First-principles data

When TiZrO4 (space group I-4m2) is calculated with DFT (PBE), the average volume per atom is 13.1 A^3/atom.
When antiperovskite NTi3Tl is calculated with LAK, the average volume per atom is 15.3 A^3/atom.
We ran rev-vdW-DF2 on rhombohedral NbSSe (space group R3m) and found that its average volume per atom is 20.9 A^3/atom.
When HfTiSi4 (space group Amm2) is calculated with PET-MAD-S 1.6 (machine-learned potential), the average volume per atom is 15.1 A^3/atom.
We ran PBEsol+D3(BJ) on rhombohedral ordered Mg0.5Hg0.5S (space group R3m) and found that its average volume per atom is 23.8 A^3/atom.
When rhombohedral PbSSeSn (space group R3m) is calculated with PET-OMat-S (machine-learned potential), the average volume per atom is 27.5 A^3/atom.
When tetragonal Cs2I3Rb (space group I4/mmm) is calculated with PET-MAD-S 1.6 (machine-learned potential), the average volume per atom is 56.0 A^3/atom.
Measurements on NaTaO3 (Pnma) find a volume of 11.74 Å³/atom (diffraction). We ran PW91 on NaTaO3 (space group R-3) and found that its average volume per atom is 13.3 A^3/atom.
When rhombohedral ordered SnS1.5Te0.5 (space group R-3m) is calculated with PET-OMAD-S+D3(BJ) (machine-learned potential), the average volume per atom is 23.7 A^3/atom.
We ran DFT (PBE) on trigonal C4MoSi3 (space group P3m1) and found that its average volume per atom is 11.1 A^3/atom.
When orthorhombic CoFe2 (space group Fmmm) is calculated with DFT (PBEsol), the average volume per atom is 11.0 A^3/atom.
As measured, BaZrO3 (Pm-3m) has a volume of 14.73 Å³/atom (diffraction). We ran DFT (LDA) on tetragonal barium zirconium oxide (space group I4/mcm) and found that its average volume per atom is 14.3 A^3/atom.
We ran DFT (r2SCAN) on rhombohedral Ag3Ga (space group R-3m) and found that its average volume per atom is 16.9 A^3/atom.
When KNaGa3 (space group I4/mmm) is calculated with DFT (LDA), the average volume per atom is 23.9 A^3/atom.
We ran DFT (PBEsol) on CdIn3 (space group P63/mmc) and found that its average volume per atom is 25.0 A^3/atom.
When CsSrICl2 (space group P4mm) is calculated with DFT (PBE), the average volume per atom is 43.6 A^3/atom.
When chalcopyrite CdSnP2 (space group I-42d) is calculated with DFT (r2SCAN), the average volume per atom is 25.5 A^3/atom.
Experimentally, ZrC (Fm-3m) has a volume of 12.98 Å³/atom (298 K, diffraction). When zinc blende zirconium(IV) carbide is calculated with DFT (PBE), the average volume per atom is 16.5 A^3/atom.
We ran DFT (PBEsol) on monoclinic ordered In0.5Al0.25Ga0.25P (space group Cm) and found that its average volume per atom is 22.7 A^3/atom.
Experimentally, Ag (Fm-3m) has a volume of 17.05 Å³/atom (293 K, diffraction). We ran SCC-DFTB (tight binding) on Ag (space group Fm-3m) and found that its average volume per atom is 19.3 A^3/atom.
We ran MACE-MPA-0 (machine-learned potential) on rhombohedral ordered Sn0.25Ge0.75 (space group R3m) and found that its average volume per atom is 26.2 A^3/atom.
When triclinic Ge2OS5Sn (space group P1) is calculated with DFT (PBEsol), the average volume per atom is 22.7 A^3/atom.
We ran DFT (PBE) on orthorhombic N3Sc2Y (space group Immm) and found that its average volume per atom is 12.6 A^3/atom.
When tetragonal AgPt (space group P4/mmm) is calculated with rev-vdW-DF2, the average volume per atom is 16.4 A^3/atom.
As measured, HfPdSi (Pnma) has a volume of 16.05 Å³/atom (diffraction). We ran SevenNet-0 (machine-learned potential) on orthorhombic HfPdSi (space group Pnma) and found that its average volume per atom is 16.3 A^3/atom.
In experiments on AlSb (F-43m), the volume is 28.86 Å³/atom (diffraction). When B3 aluminium antimonide is calculated with DFT (PBE), the average volume per atom is 30.3 A^3/atom.
When AgLi (Pm-3m) is measured, the volume is 15.90 Å³/atom (diffraction). When β-AgLi (space group Pm-3m) is calculated with PET-OMat-S (machine-learned potential), the average volume per atom is 16.1 A^3/atom.
When monoclinic O6Si2Sn (space group C2) is calculated with rigid-ion Morse (force field), the average volume per atom is 14.8 A^3/atom.
In the lab, AlAu4 (P213) shows a volume of 16.59 Å³/atom (diffraction). When rhombohedral AlAu4 (space group R-3m) is calculated with EAM (force field) (remark: doubtful: it relaxed to a cell whose proportions differ from the given one's by over 8%), the average volume per atom is 17.0 A^3/atom.
We ran MACE-MPA-0 (machine-learned potential) on monoclinic ordered AgAlSe1.5S0.5 (space group C2) and found that its average volume per atom is 24.5 A^3/atom.
When orthorhombic ordered Hg0.4Zn0.6S0.8Se0.2 (space group Imm2) is calculated with DFT (PBEsol), the average volume per atom is 22.1 A^3/atom.
Measurements on CoFe (Pm-3m) find a volume of 11.66 Å³/atom (diffraction). We ran PET-OMat-S (machine-learned potential) on cubic CoFe (space group Pm-3m) and found that its average volume per atom is 11.5 A^3/atom.